Crystal & Symmetry & Case & Functional & Remark & Result & lab value \\
\hline
CuHg$_2$GaS$_4$ & I$\bar{4}$, No. 82 & - & r²SCAN & - & bulk modulus B 70 GPa & - \\
RhRuO$_4$ & Cmmm, No. 65 & - & r²SCAN & - & highest magnetic moment on any atom 0.38 μ_B; μ_0M_s 0.00 T; unsigned degree of spin polarisation at E$_F$ 0.00 %; ferromagnetic stabilization energy relative to the lowest competing magnetic order -13 meV per magnetic atom & - \\
BaZnP2O7 & P-1 & - & r2SCAN0 & - & E$_f$ -2.71 eV atom⁻¹ & - \\
Cs$_2$GeSe$_3$ & C2/m, No. 12 & - & r2SCAN+rVV10 & - & magnetization M 0.00 μ_B/atom & - \\
SiBrCl$_2$ & C2/m, No. 12 & - & r²SCAN & - & electronic dielectric permittivity ε$_{el}$ (r2SCAN meta-GGA) 2.74 & - \\
Fe$_3$Al$_2$Si$_4$ & Cmcm, No. 63 & (131) face, no spin & r²SCAN & - & vacuum work function 4.40 eV & - \\
Al$_5$Sb$_3$Te$_3$ & Pmm2, No. 25 & - & r²SCAN & - & modulus of rigidity 23 GPa; modulus of elasticity 57 GPa & - \\
NdMgAsO & P4/nmm, No. 129 & - & HSE06, without spin-orbit coupling & 4f levels left out & computed band-gap energy (E$_g$) in the PV cell 1.86 eV & - \\
Ho$_2$Th & R$\bar{3}$m, No. 166 & (01$\bar{1}$5) face & r²SCAN & - & vacuum work function 3.33 eV & - \\
CaCTeO$_5$ & Pbca, No. 61 & - & HSE06 & - & computed E$_g$ 5.48 eV & - \\
C14 CaMg$_2$ & - & - & r²SCAN & - & bulk modulus B 32 GPa & bulk modulus 31.5 GPa (single crystal, Hill average of measured single-crystal elastic constants) \\
Hf2Co2Ni5 & C2/m & - & r²SCAN & - & V/N 12.6 A^3/atom & - \\
AlSiTe & R$\bar{3}$m, No. 166 & - & r2SCAN+rVV10 & - & E$_f$ -0.29 eV atom⁻¹ & - \\
ordered GeSe$_{0.5}$S$_{0.5}$ & P$\bar{1}$, No. 2 & - & r2SCAN+rVV10 & - & bulk modulus B 29 GPa & - \\
Rb$_2$KAsF$_6$ & Fm$\bar{3}$m, No. 225 & - & r²SCAN & - & bulk modulus B 38 GPa & - \\
zincblende AlP & - & - & r²SCAN & - & modulus of rigidity 52 GPa; modulus of elasticity 130 GPa & - \\
Rb$_2$SiAs$_2$ & Ibam, No. 72 & - & r²SCAN & - & density ρ 3.57 g/cm³; E$_{hull}$ (compound itself excluded from the hull) -96 meV per atom; E$_{coh}$ 2.96 eV atom⁻¹ & - \\
BaSF & Cmce & - & HSE06 & - & computed E$_g$ 2.93 eV & BaSF (C2/m): band gap 2.7 eV (optical reflectance) \\
NiGeO$_2$ & C2/m, No. 12 & - & r2SCAN+U & - & V/N 11.4 A^3/atom & - \\
Al$_4$CO$_4$ & Cmc2$_1$, No. 36 & - & the RPA on formation and cohesion (on r2SCAN's orbitals) & - & formation energy in the random phase approximation -2.59 eV atom⁻¹; E$_{coh}$ (RPA) 5.91 eV atom⁻¹ & formation enthalpy -2303 kJ/mol, or -2.652 eV/atom (powder, 298.15 K, vapour pressure measurements) \\
Na13Pb2 & P-1 & (011) surface & r²SCAN & - & vacuum work function 2.61 eV & - \\
Cu3AsSe2S2 & C2 & - & r2SCANh & - & magnetization M 0.00 μ_B/atom & - \\
Fe$_3$GeSi$_2$ & P6/mmm, No. 191 & - & r²SCAN & - & V/N 13.5 A^3/atom & - \\
CdGa2SnAs4 & I-42m & - & r²SCAN & - & density ρ 5.47 g/cm³; E$_{hull}$ (compound itself excluded from the hull) 25 meV per atom; E$_{coh}$ 2.99 eV atom⁻¹ & - \\
LiBaAgAs$_2$ & I$\bar{4}$m2, No. 119 & - & r²SCAN & - & V/N 22.7 A^3/atom & - \\
GeV$_3$O$_9$ & Cc, No. 9 & - & r2SCAN+U & - & density ρ 3.24 g/cm³; E$_{hull}$ (compound itself excluded from the hull) 56 meV per atom & - \\
BiInS$_2$ & Cmcm, No. 63 & (010) face & r²SCAN & - & surface energy per unit area 0.16 J/m² & - \\
CsPr(TeO$_3$)$_2$ & P$\bar{3}$m1, No. 164 & - & r2SCAN+rVV10 & 4f levels left out & computed direct gap E$_g$^dir 4.00 eV & - \\
TbYAl & Pnma & no spin & r²SCAN & - & V/N 26.6 A^3/atom & - \\
α-B$_2$O$_3$ & P3$_1$21, No. 152 & (01$\bar{1}$1) face & r²SCAN & - & surface energy per unit area 0.38 J/m² & B2O3 (phase not stated): mean surface energy 0.096 J/m² (solid) \\
LiSb$_3$O$_4$Cl$_2$ & Amm2, No. 38 & (110) face & r²SCAN & - & surface energy per unit area 0.41 J/m² & - \\
SiBCNH$_3$Cl$_5$ & P2$_1$/m, No. 11 & (011) face & r²SCAN & - & surface energy per unit area 0.03 J/m² & - \\